Simulation summary

HSE06 gives C12H9N3O2S (#2) a computed direct band gap of 3.18 eV and a computed Eg (with SOC) of 3.18 eV.
HSE06 gives yttrium magnesium indium chloride (YMgInCl6) (#163) a computed direct band gap of 4.48 eV and a computed Eg (with SOC) of 4.45 eV.
HSE06 gives RbYCo2Cl8 (C2/m) a computed direct band gap of 4.37 eV.
HSE06 predicts that strontium iridium oxide (SrIrO4) (#15) has a computed direct band gap of 1.92 eV.
HSE06 predicts that NbON (#1) has a computed direct band gap of 2.75 eV and a computed Eg (with SOC) of 2.60 eV. Experiment gives NbON (P21/c) a band gap of 2.1 eV (film) and an optical gap of 2.1 eV (at an unstated temperature, on a film).
HSE06 predicts that BaLaFeTiO6 (#216) has a computed direct band gap of 3.39 eV.
r2SCAN+rVV10 gives C7H5N (#7) a computed direct band gap of 3.77 eV.
HSE06 predicts that LaFe4Cm3O12 (#6) has a computed direct band gap of 3.64 eV and a computed Eg (with SOC) of 3.20 eV.